Computed values

With B3LYP, we obtain for ZnCr2O4 (Fd-3m) a highest phonon at Γ with LO-TO splitting of 700 cm⁻¹.
With r²SCANh, we obtain for Rb3Ta2AsS11 (Cc) a theoretical least direct gap of 2.86 eV. As measured, Rb3Ta2AsS11 (Cc) has an optical gap of 2.21 eV (powder, electronic absorption spectroscopy).
With BLYP, we obtain for rhombohedral LaAlO3 (R-3c) a formation energy of -3.40 eV/atom. Measurements on it find a formation enthalpy of -3588 kJ/mol for La2Al2O6 (298 K).
Calculations on alpha-MnS with HSE yield a theoretical least direct gap of 3.53 eV.
Calculations on Ba2BiInSe5 (Cmc2_1) with BEEF-vdW yield a formation energy of -1.27 eV/atom.
Calculations on zinc-blende InSb (F-43m) (on the r2SCAN+rVV10 structure) with HISS yield a theoretical band gap of 0.65 eV. In the lab, InSb (F-43m) shows a band gap of 0.18 eV (sphalerite, at Γ).
Calculations on Ca2MgSi2O7 (P-42_1m) with vdW-DF-cx yield an isotropic shear modulus of 37.7 GPa, an isotropic Young's modulus of 99.5 GPa, an isotropic Poisson's ratio of 0.318, an elastic constant C11 of 147 GPa, an elastic constant C12 of 84.5 GPa and an elastic constant C13 of 51.0 GPa. Experiment gives Ca2MgSi2O7 (P-421m) a C11 of 175 GPa (295 K, piezoelectric resonance) and a C13 of 66 GPa (295 K, piezoelectric resonance).
With GGA-PBEsol, we obtain for antifluorite Na2S a lattice constant a of 6.508 Å. In experiments on it, a = 6.539 Å (antifluorite).
Calculations on zinc-blende GaSb with RPBE yield a formation energy of -0.19 eV/atom. As measured, it has a formation enthalpy of -41.9 kJ/mol, or -0.217 eV per atom.
With GGA-PBEsol, we obtain for C14 GdRu2 a lattice constant a of 5.203 Å and a lattice constant c of 8.876 Å. When it is measured, a = 5.276, c = 8.904 Å (MgZn2 type (C14)).
With BEEF-vdW, we obtain for perovskite KTaO3 (remark: the highest polar mode's) a TO phonon at Γ of 496 cm⁻¹.
Calculations on La2Zr2O7 (Fd-3m) with PBEsol, at 300 K with vibrations, on the crystal relaxed again in that yield a volume of 14.2 Å³/atom. Measurements on it find a volume of 14.26 Å³/atom (diffraction).
With r²SCAN, we obtain for brannerite-type MgV2O6 (C2/m) a volume of 11.2 Å³/atom. In experiments on MgV2O6 (C2/m), the volume is 11.28 Å³/atom (diffraction).
With rev-vdW-DF2, we obtain for VCl3 (R-3) a lattice constant a of 5.945 Å and a lattice constant c of 17.268 Å. Measurements on it find a = 6.01, c = 17.34 Å (single crystal).
Calculations on Th3N4 (R-3m) with vdW-DF2 yield a lattice constant a of 3.945 Å and a lattice constant c of 28.468 Å. Measurements on it find a = 3.871, c = 27.385 Å (hR7).
With vdW-DF3-opt2, we obtain for MgCu2-type LaAl2 an elastic constant C33 of 143 GPa, an elastic constant C44 of 41.2 GPa and an elastic constant C66 of 41.2 GPa.
Calculations on β-GeS2 (P2_1/c) with BLYP (remark: it relaxed far from the starting structure) yield a lattice constant a of 7.061 Å, a lattice constant b of 17.236 Å, a lattice constant c of 23.948 Å and a cell angle β of 92.21 degrees. In the lab, GeS2 (P21/c) shows a = 6.695, b = 16.037, c = 11.423 Å (monoclinic layered, single crystal, 300 K, single-crystal X-ray diffraction, on the paper's own axes).
Calculations on V5Ge3 (I4/mcm) with r²SCAN0 yield a spin moment of V of 2.21 μB.
Calculations on rock-salt CsF (Fm-3m) with LAK yield a bulk modulus of 31 GPa. As measured, CsF (Fm-3m) has a bulk modulus of 25 GPa.
With vdW-DF3-opt2, we obtain for K3B6O10Br (R3m) a formation energy of -2.49 eV/atom.
With PBE0, we obtain for dolomite CaMg(CO3)2 (R-3) a bulk modulus of 95 GPa. Measurements on it find a bulk modulus of 94.8 GPa (Voigt-Reuss-Hill average of ultrasonic constants).
Calculations on cubic AlN (F-43m) with r²SCANh yield a theoretical band gap of 4.64 eV. Measurements on it find a band gap of 5.4 eV (zincblende, 0 K).
Calculations on KEuGeS4 (P21) with revPBE yield a lattice constant a of 6.837 Å, a lattice constant b of 6.898 Å, a lattice constant c of 9.018 Å and a cell angle β of 106.49 degrees.
With revPBE+D3, we obtain for PdPb2 (I4/mcm) a volume of 22.8 Å³/atom. As measured, PdPb2 (I4/mcm) has a volume of 22.95 Å³/atom (diffraction).
With LAK, we obtain for spinel Ni3S4 a lattice constant a of 9.727 Å. In experiments on Ni3S4 (Fd-3m), a = 9.48 Å.
With HSEsol, we obtain for Cs2In2(Te4O10)(TeO3)2 (P-1) a volume of 17.9 Å³/atom. As measured, it has a volume of 17.95 Å³/atom (298 K, diffraction).
With HSE, we obtain for stephanite (Ag5SbS4) a theoretical least direct gap of 1.62 eV. Experimentally, Ag5SbS4 (Cmc21) has a band gap of 1.62 eV (stephanite, powder, diffuse reflectance spectroscopy).
Calculations on LiMnPO4 (Pnma) with PBE+D3 (remark: D3 may have made this false) yield a spin moment of Mn of 4.09 μB. Experiment gives it an ordered moment of 4.29 μB (olivine, for Mn).
With HSEsol, we obtain for cubic Hf3N4 a volume of 10.5 Å³/atom. In the lab, Hf3N4 (I-43d) shows a volume of 10.75 Å³/atom (diffraction).
Calculations on NH4Cl (P-43m) with LAK yield an elastic constant C33 of 51.1 GPa, an elastic constant C44 of 14.2 GPa and an elastic constant C66 of 14.2 GPa.
Calculations on rutile FeF2 (P42/mnm) with GGA-PBE yield a volume of 12.5 Å³/atom. Experimentally, it has a volume of 12.17 Å³/atom (diffraction).
With revPBE, we obtain for Li2EuGeS4 (I-42m) a theoretical least direct gap of 0.25 eV.